First-principles data

## Sr3Ru2O7 (I4/mmm)
r2SCAN results
remark: the magnetic order is undecided
largest atomic moment: 1.14 μB
magnetisation: 0.30 T
size of the spin polarisation at Fermi level: 84 %
lead of parallel spins over the best other order: 0.0 meV per magnetic atom

## Fe3Co4Ge (P4/mmm, no. 123)
r2SCAN results
largest atomic moment: 3.15 μB
magnetisation: 1.99 T
size of the spin polarisation at Fermi level: 31 %
lead of parallel spins over the best other order: 191 meV per magnetic atom

## CePd2In (P63/mmc, no. 194)
r2SCAN results
remark: the magnetic order is undecided
largest atomic moment: 0.96 μB
magnetisation: 0.14 T
size of the spin polarisation at Fermi level: 34 %
experiment: ordered moment = 0.11 μB (for Ce, In NMR and NQR in the antiferromagnetic state)

## Mn8CoNi9Al18 (C2/m, no. 12)
r2SCAN results
largest atomic moment: 2.94 μB
magnetisation: 0.56 T
size of the spin polarisation at Fermi level: 3 %

## Sr24W7PO48 (P-1)
r²SCANh results
remark: the magnetic order is undecided
largest atomic moment: 0.23 μB
magnetisation: 0.01 T

## quaternary Heusler MnFeCoGa (F-43m)
r2SCAN results
remark: the magnetic order is undecided
largest atomic moment: 3.17 μB
magnetisation: 0.00 T
size of the spin polarisation at Fermi level: 0.00 %
lead of parallel spins over the best other order: -42 meV per magnetic atom
experiment: saturation moment per atom = 0.8025 μB (5 K, SQUID magnetometry)

## Np2Ni3Si5 (Ibam, no. 72)
r2SCAN results
largest atomic moment: 3.50 μB
magnetisation: 0.00 T
size of the spin polarisation at Fermi level: 0.00 %
lead of parallel spins over the best other order: -5 meV per magnetic atom

## Ba2Ni3 (P-3m1, no. 164)
r²SCAN+rVV10 results
remark: the magnetic order is undecided
largest atomic moment: 0.34 μB
magnetisation: 0.04 T
size of the spin polarisation at Fermi level: 40 %
lead of parallel spins over the best other order: 0.0 meV per magnetic atom

## Mn3FeGe2 (Ibam, no. 72)
r2SCAN results
largest atomic moment: 3.72 μB
magnetisation: 0.00 T
size of the spin polarisation at Fermi level: 0.00 %
lead of parallel spins over the best other order: -18 meV per magnetic atom

## Fe10OF19 (Amm2)
r²SCAN+U+rVV10 results
largest atomic moment: 3.94 μB
magnetisation: 0.03 T
lead of parallel spins over the best other order: -38 meV per magnetic atom

## Fe3B4 (Immm, no. 71)
r2SCAN results
largest atomic moment: 1.82 μB
magnetisation: 0.00 T
size of the spin polarisation at Fermi level: 0.00 %
lead of parallel spins over the best other order: -12 meV per magnetic atom

## Fe5Ir3 (Cmmm, no. 65)
r2SCAN results
largest atomic moment: 3.28 μB
magnetisation: 2.04 T
size of the spin polarisation at Fermi level: 37 %
lead of parallel spins over the best other order: 115 meV per magnetic atom

## Tb6FeBi2 (P-62m, no. 189)
r2SCAN results
remark: 4f moments left out; the magnetic order is undecided
largest atomic moment: 2.71 μB
magnetisation: 0.00 T
size of the spin polarisation at Fermi level: 0.00 %
lead of parallel spins over the best other order: -4 meV per magnetic atom

## V2O3(OH)2 (C2/m, no. 12)
r²SCAN+rVV10 results
largest atomic moment: 0.78 μB
magnetisation: 0.28 T
lead of parallel spins over the best other order: 2 meV per magnetic atom

## Er2Mn2O7 pyrochlore
r2SCAN results
remark: 4f moments left out; the magnetic order is undecided
largest atomic moment: 2.58 μB
magnetisation: 0.59 T
lead of parallel spins over the best other order: 1 meV per magnetic atom
experiment: saturation moment per atom = 1.718 μB (polycrystal, 2 K, magnetisation to 7 T)

## MnSn2O6 (P42/mnm, no. 136)
r²SCAN+U results
largest atomic moment: 2.67 μB
magnetisation: 0.35 T
lead of parallel spins over the best other order: 4 meV per magnetic atom